| Crystal | Space group | System | Theory | Remark | Result | measured |
|---|---|---|---|---|---|---|
| Zn2GeO4 | Cmmm | - | HSE | without LO-TO splitting | highest-frequency Γ mode without LO–TO splitting 753 1/cm | Zn2GeO4 (R-3): highest zone-centre phonon = 802 cm⁻¹ (micro-Raman) |
| Pb₄CdSTe₄ | R-3m | +1% uniaxial strain along [1-100] | r²SCAN | without LO-TO splitting | highest-frequency Γ mode without LO–TO splitting 187 1/cm | - |
| Ba2LaNbO6 | C2/m | +1% uniaxial strain along [010] | vdW-DF-C09 | - | total energy per atom referenced to zero strain 0.722 meV per atom; σ_uniaxial (tensile > 0) 1.436 GPa | - |
| CaNi₃B | P4mm | - | r²SCAN | - | D_calc 6.065 g cm⁻³; avg. NN distance r_NN 2.173 Å; cell length a 3.764 Å; unit-cell edge length c 4.385 Å; mean distance between the Ni site and its first-shell neighbors 2.032 Å | - |
| Mg₄ZnO₅ | R-3m | - | GGA-PBEsol | - | lowest q = 0 optical phonon frequency ν_opt (minus sign if imaginary) 109.1 1/cm; ε_∞ (isotropic average) 3.570; orientationally averaged refractive index in the long-wavelength limit 1.889; Δn (n_e − n_o) -0.017 | - |
| Ti₂FeIr₂PdAl₂ | P-4m2 | -1% biaxial strain in the (001) plane | GGA-PBEsol | without LO-TO splitting | highest-frequency Γ mode without LO–TO splitting 361 1/cm | - |
| lead zirconate titanate 50/50 | Cm | -4.5% biaxial strain in the (010) plane | HSE | - | computed minimum direct band gap 3.171 eV; total energy per atom referenced to zero strain 45.40 meV per atom; avg. in-plane stress (+ = tension) -12.61 GPa | - |
| NaRb2TlCl6 | R-3 | - | LDA | - | computed minimum direct band gap 1.919 eV | - |